Simulation summary

| Crystal | Space group | System | measured | Method | Remark | Result |
|---|---|---|---|---|---|---|
| ordered Cd0.6Hg0.4Se0.8Te0.2 | P1, #1 | - | - | MS-PBEl | - | calculated HOMO-LUMO energy gap ΔE_HL 0.000 eV |
| ZrInSeS | R3m | (11-20) surface, 7.2 Å film | - | r2SCAN meta-GGA | - | mean NN distance 2.573 Å; vertical distance between the film's topmost and bottommost nuclei 6.316 Å; smallest interatomic separation 2.433 Å |
| cadmium silicon phosphide | I-42d, #122 | Bi_Cd defect, 1 in 10 | - | r2SCAN+rVV10 | - | net spin magnetic moment per cell 0.926 μ_B; maximum local spin moment 0.183 μ_B |
| Co2Pd2Ni3 | Imm2 | (100) surface, 5.1 Å film | - | r2SCAN meta-GGA | - | DOS near E_F (about ±0.2 eV) 0.905 states/eV per atom; spin polarisation near the Fermi level -64.97 %; maximum local spin moment 2.272 μ_B |
| Zr12C6AsP2Se3 | P-62m | - | - | HSE06 hybrid DFT | - | heat of formation -1.32 eV per atom |
| Nb2RhS6 | C2/m, #12 | two-dimensional crystal, 2 layers | - | r2SCAN+D3(BJ) | - | mean NN distance 2.384 Å; z_max − z_min of the atomic positions 9.551 Å; mean interlayer distance 5.908 Å |
| ZrS3 | - | Cl substituting for S (3-fold site) in a sheet, 8.33% Cl | - | r2SCAN meta-GGA | doubtful | WF 5.88 eV |
| beta-Mn-type Mo3Al2C | - | Cd_Al defect, 1 in 8 | - | MS1 | doubtful: it includes the strain energy of another functional's geometry | substitutional energy 0.91 eV |
| La3Pt3Ge | P-1, #2 | V_La^0 defect (15-fold site), 28-atom cell | - | HSE12 | - | DOS near E_F (about ±0.4 eV) 0.548 states/eV per atom |
| Cs2SrSn2S4 | C2/m | - | - | PET-OMAD-S (machine-learned potential) | - | G_Hill 7.82 GPa; Young's modulus (Voigt–Reuss–Hill average) 21.00 GPa; VRH Poisson's ratio 0.343; longitudinal sound velocity v_l (polycrystalline) 2.765 km s⁻¹; polycrystalline shear wave velocity 1.353 km s⁻¹; Debye temperature from elastic constants 143.9 K |
| ordered In0.25Ga0.75Se | Cm, #8 | two-dimensional crystal, 2 layers | - | rVV10 | - | m_e* 0.13 mₑ |
| U2Ru2Sn | P4/mbm, #127 | (100) surface plane, 3.7 Å film | - | mBEEF | - | WF 3.15 eV |
| ordered Ga1.5Al0.5NAs | P3m1, #156 | Si_As defect (next to 1 Al and 3 Ga), 1 in 8 | - | GGA-PBEsol | - | substitutional energy 0.79 eV |
| Au2SnBi | P-6m2, #187 | (11-20) surface plane, 8.9 Å film | - | r2SCAN+SOC | doubtful: it includes the strain energy of another functional's geometry | surface energy 0.56 J/m² |
| KRhTe2 | P-3m1, #164 | (10-10) surface plane, 14.1 Å film | - | r2SCAN+D3(BJ) | - | surface energy 0.59 J/m² |
| SrLa2Ag | P4mm | - | - | GGA-PBEsol | - | bulk modulus B_0 27 GPa |
| B2 PdCu | - | W_Cu defect, 1 in 16 | - | GGA-PBEsol | - | DOS near E_F (about ±0.4 eV) 0.461 states/eV per atom |
| NpAl3 | Pm-3m, #221 | Zr_Np defect, 1 in 8 | - | PBEsol+SOC | not the ground state | DOS near E_F (about ±0.4 eV) 1.266 states/eV per atom; net spin magnetic moment per cell 23.42 μ_B; maximum local spin moment 3.127 μ_B; largest orbital moment magnitude on any atom 3.100 μ_B |
| CaCuPd3Zn2 | Fmm2, #42 | - | - | r2SCAN meta-GGA | - | DOS near E_F (about ±0.4 eV) 0.338 states/eV per atom; ΔH_mix relative to CaCu4Zn2 (I4/mmm) and CaPd4Zn2 (I4/mmm) -35.07 meV atom⁻¹ |
| Cd2HgSeTe2 | P3m1, #156 | H_i^0 defect, 36-atom cell | - | GGA-PBEsol | - | calculated HOMO-LUMO energy gap ΔE_HL 0.000 eV |
| copper cobaltite spinel | - | V_Co^0 defect, 28-atom cell, from the pure elements | - | HSE06 hybrid DFT | doubtful: it includes the strain energy of another functional's geometry | formation energy E_f 6.90 eV |
| Ga5AlN5P | Cm, #8 | P_N^0 defect (site 5 of 5), 36-atom cell, from the pure elements | - | DFT-LDA | doubtful: it includes the strain energy of another functional's geometry | formation energy E_f 2.43 eV |
| SnHfSe3 | P-1 | Ta substituting for Hf, 1 in 6 | - | PET-OMat-S (machine-learned potential) | doubtful: it includes the strain energy of another functional's geometry | substitutional energy 2.20 eV |
| ZnCd2In3P3Se3 | Cm | - | - | r2SCAN meta-GGA | - | Debye temperature from elastic constants 255.9 K |
| Mn5ZnGa2 | I4/mmm, #139 | (100) surface plane, 5.6 Å film | - | HSE06 hybrid DFT | doubtful: it includes the strain energy of another functional's geometry | surface energy 1.12 J/m² |
| Mo6IrPt | Pm-3, #200 | Ir_Pt^0 defect, 32-atom cell, from the pure elements | - | r2SCAN meta-GGA | - | formation energy E_f -0.05 eV |
| ordered Mg0.25Zn0.75Te | Amm2, #38 | - | Mg0.25Zn0.75Te (alloy, F-43m): band gap 2.4 eV (UV-vis-NIR transmittance) | HSE06 hybrid DFT | - | calculated max. energy gap near E_F 2.175 eV; calculated HOMO-LUMO energy gap ΔE_HL 2.175 eV |
| francium astatide | Pm-3m, #221 | - | - | LAK | - | calculated energy band gap 2.85 eV |
| BaAu2InBi | I-4m2, #119 | (100) surface plane, 9.4 Å film | - | r2SCAN meta-GGA | - | mean NN distance 2.932 Å; vertical distance between the film's topmost and bottommost nuclei 7.478 Å; smallest interatomic separation 2.718 Å |
| Zr2N | P-3m1, #164 | (10-10) surface plane, 8.5 Å film | - | r2SCAN meta-GGA | - | surface energy 2.42 J/m² |
| Pt5Ag4 | I4/mmm | - | - | r2SCAN+SOC | - | average volume per atom 16.0 Å³ per atom |
| KLi2Sb | - | (010) surface slab, about 14 Å thick (on the ordered crystal's own axes), with Na for the outermost Li | - | HISS+SOC | - | calculated minimum direct band gap 1.009 eV |